Computed values

1. tetragonal sodium tantalum niobium oxide (Na$_2$TaNbO$_6$) [#123]: DFT-PBE unit-cell parameter a 3.975 angstrom, lattice parameter c 7.950 angstrom, crystal density 5.496 g/cm³, ⟨d$_{NN}$⟩ 2.147 angstrom, shortest center-to-vertex distance in the Ta coordination polyhedron 1.988 angstrom, d$_{max}$ from Ta to its first coordination shell 1.994 angstrom
2. rhombohedral mercury zinc telluride (HgZnTe$_2$) [#160], -1.2% (0001) biaxial strain: DFT-PBEsol volume 30.7 Å³ per atom
3. L10 NiPt [#123], alternating spin-up and spin-down (110) planes: RPBE volume 13.7 Å³ per atom
4. monoclinic Al$_6$P$_3$As$_2$Sb [#5]: HSE06@PBE calculated energy band gap 1.61 eV
5. tetragonal potassium copper vanadium nitride (KCuVN$_2$) [#115], uniaxially strained by +2% along [110]: DFT-PBEsol mean strain normal to the load axis -0.256 %
6. hcp magnesium metal, +2% (0001) biaxial strain: DFT-r2SCAN volume 23.2 Å³ per atom [experimental value: unstrained Mg (P63/mmc): volume = 23.24 Å³/atom (diffraction)]
7. monoclinic hafnium niobium sulfide (Hf$_3$NbS$_8$) [#10], +3% uniaxial deformation along [010], cell otherwise fixed: r²SCAN+D3(BJ) ⟨d$_{NN}$⟩ 2.514 angstrom, shortest center-to-vertex distance in the Hf coordination polyhedron 2.520 angstrom, d$_{max}$ from Hf to its first coordination shell 2.553 angstrom
8. 1T-HfSe2 [P-3m1], -1.5% biaxial strain in the (0001) plane: CHGNet 0.3.0+D3(BJ) (machine-learned potential) volume 23.5 Å³ per atom
9. cubic gallium indium nitride (GaIn$_3$N$_4$) [#215]: PET-OMat-S (machine-learned potential) bulk elastic modulus 128 GPa
10. cubic Cu$_4$Br$_3$Cl [#221]: DFT-r2SCAN softest optical mode frequency at q = 0 (negative if unstable) -44.91 1/cm
11. tetragonal Au-Cu-Fe-Bi compound AuCuFe$_2$Bi$_2$ [#115]: MACE-MPA-0 (machine-learned potential) (remark: doubtful: it relaxed to a cell whose proportions differ from the given one's by over 8%) bulk elastic modulus 76 GPa
12. cubic Hf-Cd compound HfCd$_2$ [#227]: DFT-r2SCAN DOS within ~0.2 eV of E$_F$ 1.114 states/eV per atom, G$_{VRH}$ 51.72 GPa, isotropic Young's modulus in the Voigt–Reuss–Hill (VRH) scheme 132.9 GPa, C$_{11}$ 169.0 GPa, C$_{12}$ 69.97 GPa, C$_{44}$ 53.26 GPa
13. tetragonal vanadium cobalt boride (VCoB$_2$) [#119], under 7.5 GPa pressure: rev-vdW-DF2 DOS within ~0.2 eV of E$_F$ 0.482 states/eV per atom
14. Pt$_4$S$_5$Te$_2$Se, 2D slab: HSE03 (remark: doubtful) VBM depth below vacuum 5.42 eV
15. Heusler LiAg$_2$Sn: DFT-PBEsol (remark: without LO-TO splitting) highest Γ-point phonon frequency 294 1/cm
16. tetragonal lanthanum orthotantalate [#115], keeping the LuTaO$_4$ lattice: DFT-PBE ⟨d$_{NN}$⟩ 2.147 angstrom, mean distance between the lanthanum site and the 4 closest atoms 2.333 angstrom
17. InAlO3 [R3]: LAK (remark: doubtful) direction-averaged hole mass m$_h$ (harmonic mean) 2.720 mₑ
18. CdMnO2 [R-3m], +2.25% biaxial strain in the (0001) plane: DFT-PBE (remark: not the ground state) highest spin moment of any atom 4.418 Bohr magnetons, strain-induced change in total energy 7.705 meV per atom, mean in-plane stress (negative in compression) 4.481 GPa, ⟨v$_F$⟩ 2.421 10⁵ m/s
19. trigonal praseodymium oxyselenide [#164]: DFT-PBEsol net magnetization 0.80 μB per atom
20. trigonal Hf$_2$SSe$_3$ [#156]: PBE+D3(BJ) bulk elastic modulus 38 GPa
21. monoclinic InGaB$_2$N$_4$ [#6]: MACE-MPA-0 (machine-learned potential) volume 10.9 Å³ per atom
22. rhombohedral Sn$_4$Te$_3$Se [#160]: PET-OMat-S (machine-learned potential) bulk elastic modulus 30 GPa
23. orthorhombic manganese copper arsenide (MnCu$_7$As$_4$) [#38]: DFT-PBE DOS within ~0.4 eV of E$_F$ 0.391 states/eV per atom, spin polarization ratio near the Fermi energy -4.35 %, highest spin moment of any atom 3.101 Bohr magnetons
24. tetragonal Ba$_3$Ca$_3$GaBiO$_2$ [#115]: DFT-PBE enthalpy of formation -1.37 eV per atom
25. tetragonal Si$_3$CGe$_2$ [#119]: r²SCAN+rVV10 calculated energy band gap 0.00 eV
26. SnO [F-43m]: rev-vdW-DF2 ΔE (vs. Cmc21 phase) 361.6 meV per atom
27. crednerite CuMnO$_2$: DFT-r2SCAN (remark: not the ground state) net magnetization 1.00 μB per atom
28. rhombohedral HgMnSSe [#160]: DFT-r2SCAN DOS within ~0.2 eV of E$_F$ 0.227 states/eV per atom, ⟨v$_F$⟩ 3.350 10⁵ m/s, spin polarization ratio near the Fermi energy 6.53 %, highest spin moment of any atom 3.038 Bohr magnetons
29. antiperovskite lithium oxide chloride: DFT (LDA) volume 10.8 Å³ per atom
30. rhombohedral chromic oxide [#167], uniaxially strained by -1.5% along [0001]: rigid-ion Morse (force field) volume 9.8 Å³ per atom [experimental value: unstrained Cr2O3 (R-3c): volume = 9.62 Å³/atom (diffraction)]
31. LaFeS3 [Pm-3m]: DFT-PBEsol enthalpy of formation -1.15 eV per atom
32. monoclinic magnesium cadmium zinc oxide (MgCdZn$_2$O$_4$) [#8]: MACE-MPA-0 (machine-learned potential) volume 13.4 Å³ per atom